lanthanum lutetium oxide (P3m1, trigonal) by PBE+D3(BJ) → atomic volume 14.3 A^3/atom
zinc-blende SiGe (F-43m), +3.6% biaxial strain in the (110) plane, other dimensions held by GGA-PBE → lowest zone-center optical phonon frequency (negative if imaginary) 364.0 cm⁻¹
WMoSi₄ (P2, monoclinic), biaxially strained by +1% in the (001) plane by PET-OMat-S (machine-learned potential) → atomic volume 13.8 A^3/atom
alpha-quartz silicon(IV) oxide by HSE06@PBE → calculated band gap Eg 7.53 eV [observed: band gap = 9.0 eV (quartz, approximate)]
In₂SeS (P3̄m1, trigonal) by HSE → calculated minimum direct band gap 1.208 eV
LaLuSe₃ (P2₁/m, monoclinic) by MACE-MPA-0+D3(BJ) (machine-learned potential) (remark: doubtful: it relaxed to a cell whose proportions differ from the given one's by over 8%) → bulk modulus K 45 GPa
TiMoSe₂Te₂ (P3m1, trigonal) by r2SCAN+rVV10 → calculated band gap Eg 0.00 eV
CdSnP2 (P-4m2), at 2 GPa by GGA-PBE → lowest zone-center optical phonon frequency (negative if imaginary) 53.73 cm⁻¹
PtPdGeSi (P21/m) by AM05 → electronic DOS in a window of about ±0.2 eV centered on the Fermi energy 0.279 states/eV per atom
Ca₃AsSb (Pm3̄m, cubic), -2.4% uniaxial deformation along [110] by PBE0 → calculated band gap Eg 1.58 eV
Ti₃Pd₃GeSi₂ (P6̄2m, hexagonal) by RPBE (remark: doubtful: it includes the strain energy of another functional's geometry) → ΔHf -0.67 eV per atom
HfZrGe₂O₈ (I4̄, tetragonal), biaxially strained by +3% in the (001) plane by GGA-PBE → atomic volume 11.0 A^3/atom
ZrTi₃O₈ (P2, monoclinic), 5 GPa by HSEsol → calculated band gap Eg 4.46 eV
CoBC (P6̄m2, hexagonal), 6 GPa by GGA-PBEsol → electronic DOS in a window of about ±0.2 eV centered on the Fermi energy 1.002 states/eV per atom, Fermi velocity averaged over the Fermi surface 1.977 10⁵ m/s, spin polarization near the Fermi level -85.38 %, largest local magnetic moment (spin contribution) 1.509 Bohr magnetons
w-BN (P63mc) by HSE → calculated minimum direct band gap 9.885 eV [observed: BN (hexagonal layered, P63/mmc): smallest direct gap = 6.36 eV (film, 300 K, photocurrent excitation spectroscopy)]
molybdenum by GGA-PBE → atomic volume 15.8 A^3/atom [observed: volume = 15.58 Å³/atom (diffraction)]
TiSiC₂ (P6₃mc, hexagonal) by GGA-PBE → calculated band gap Eg 1.03 eV
CoBrCl, atomically thin sheet, strained +0.5% along both in-plane axes by MACE-MPA-0 (machine-learned potential) → strain energy per atom 0.338 meV atom⁻¹, mean in-plane stress (σxx + σyy)/2 (negative in compression) 0.281 N/m
Sn2As2O7 (P21/c) by MACE-MPA-0 (machine-learned potential) (remark: without LO-TO splitting) → highest optical phonon frequency at Γ 862 cm⁻¹
KMnZn₃F₉ (P6̄c2, hexagonal) by r²SCAN → largest local magnetic moment (spin contribution) 4.630 Bohr magnetons
Pb₂ZrSnO₆ (P4/mmm, tetragonal), constrained to the Pb₂TiSnO₆ lattice by r²SCAN → calculated band gap Eg 2.98 eV
HfTiCl6 (P312), at 3 GPa by LDA → electronic DOS in a window of about ±0.2 eV centered on the Fermi energy 0.710 states/eV per atom, spin polarization near the Fermi level 84.53 %, largest local magnetic moment (spin contribution) 1.089 Bohr magnetons
ZrTiN₂ (R3̄m, rhombohedral) by LDA → ΔHf -2.21 eV per atom
Si₅Ge₃Sn₂ (R3m, rhombohedral), biaxially strained by -0.75% in the (0001) plane by PET-OMat-S (machine-learned potential) → strain energy per atom 1.123 meV atom⁻¹, average in-plane stress (tensile positive) -1.014 GPa